DFT results

compound & symmetry & case & expt. & theory & remark & result \\
\hline
Ag$_2$Au & Immm & cadmium substitutional on gold (CdAu), 1 out of 9 & - & r2SCAN-L & - & density of states within about 0.4 eV of the Fermi level 0.297 states/eV per atom \\
BaCu4As2 & R-3m & neutral Ba vacancy, 28-atom cell, from the pure elements & - & r2SCAN & doubtful: it includes the strain energy of another functional's geometry & defect formation energy 2.61 eV \\
YMg$_4$Sr$_3$ & P4/mmm & neutral strontium-on-yttrium antisite (SrY), 32-atom simulation cell & - & r2SCAN & - & mean outward shift of the defect site's first shell of neighbours 0.156 Å; largest shift of a host atom 0.156 Å \\
Co$_2$HfP$_2$ & P$\bar{3}$m1 & - & - & vdW-DF-cx & doubtful: it includes the strain energy of another functional's geometry & energy of formation -0.94 eV per atom \\
AlCoIrTi & P4mm & neutral vacant iridium site (VIr), 32-atom simulation cell & - & PBEsol & - & density of states within about 0.4 eV of the Fermi level 0.601 states/eV per atom \\
scheelite lanthanum niobate & - & - & LaNbO4 (C2/c): volume 13.95 Å³/atom (diffraction) & PBEsol & - & volume 13.8 Å³ per atom \\
Mo$_2$AsS$_2$ & P2$_1$/m & - & - & PBEsol & - & volume 16.6 Å³ per atom \\
InAlPAs & Cm & (010) surface, 6.1 Å film & - & PBEsol & - & calculated band gap 0.43 eV \\
FeSrB(100) surface & P4/nmm & film thickness 7.4 Å & - & r2SCAN & doubtful: it includes the strain energy of another functional's geometry & surface energy 1.41 J/m² \\
Sc2CoSi2 & C2/m & - & - & LDA & - & density of states within about 0.2 eV of the Fermi level 0.733 states/eV per atom \\
antiperovskite PdCo$_3$N & - & neutral vacant nitrogen site (VN), pure-element reservoirs, 40-atom supercell & - & HSE06 & doubtful: it includes the strain energy of another functional's geometry & defect formation energy 0.78 eV \\
BiVLu$_2$O$_8$ & I$\bar{4}$ & - & - & HSE06 & - & density 8.409 g/cm³; mean distance to the nearest neighbour 1.921 Å; lattice constant a 5.139 Å; lattice constant c 11.04 Å; mean distance from V to its 4 nearest neighbours 1.722 Å; mean distance from Bi to its 4 nearest neighbours 1.989 Å \\
Ga$_2$MoTa$_2$(100) surface & P4/mbm & film thickness 13.4 Å & - & r2SCAN & - & mean distance to the nearest neighbour 2.571 Å; distance between the film's outermost nuclei 12.51 Å; shortest distance between two atoms 2.449 Å \\
SnZn$_2$SiN$_4$ & I$\bar{4}$ & neutral vacant tin site (VSn), 40-atom simulation cell & - & PBEsol & - & net spin moment of the cell 4 μB; largest spin moment on one atom 0.517 μB \\
Ni$_2$Ti$_3$Si$_3$ & Cmcm & neutral vacant nickel site (VNi), pure-element reservoirs, 48-atom supercell & - & PBEsol & - & defect formation energy 1.87 eV \\
Ti$_2$NbSi$_2$C$_5$ & P3m1 & neutral carbon-on-silicon antisite (CSi) (site 1 of 2), pure-element reservoirs, 30-atom supercell & - & SG4 & doubtful: it includes the strain energy of another functional's geometry & defect formation energy 4.38 eV \\
TiZrBa$_2$N$_4$ & P4mm & oxygen substitutional on nitrogen (ON) (next to 1 Zr), 1 out of 16 & - & r2SCAN & doubtful & net spin moment of the cell 0.458 μB; largest spin moment on one atom 0.072 μB \\
Al$_3$Pt$_2$ & C2/m & - & - & HSE06 & - & density of states within about 0.4 eV of the Fermi level 0.158 states/eV per atom \\
PtN$_2$O$_2$ & R$\bar{3}$m & nickel substitutional on platinum (NiPt), 1 out of 7 & - & rVV10 & - & substitution energy -0.46 eV \\
NiCuS4 & C2/c & sheet, 2 layers & - & HISS & - & calculated band gap 0.00 eV \\
WO3 & Pm-3m & Mn substituting for W, 1 in 8 & - & SCAN+rVV10 & doubtful: the cell isn't fully relaxed & net spin moment of the cell 5 μB; largest spin moment on one atom 2.493 μB \\
MgCa$_2$Ba & C2/m & lanthanum substitutional on barium (LaBa), 1 out of 8 & - & HSEsol & - & density of states within about 0.4 eV of the Fermi level 0.883 states/eV per atom \\
V3PdCu & I4mm & neutral Pd vacancy, 25-atom cell, from the pure elements & - & BEEF-vdW & doubtful: it includes the strain energy of another functional's geometry & defect formation energy 1.66 eV \\
Al$_3$In$_2$As$_4$Sb & Imm2 & - & - & PBEsol & - & volume 26.2 Å³ per atom \\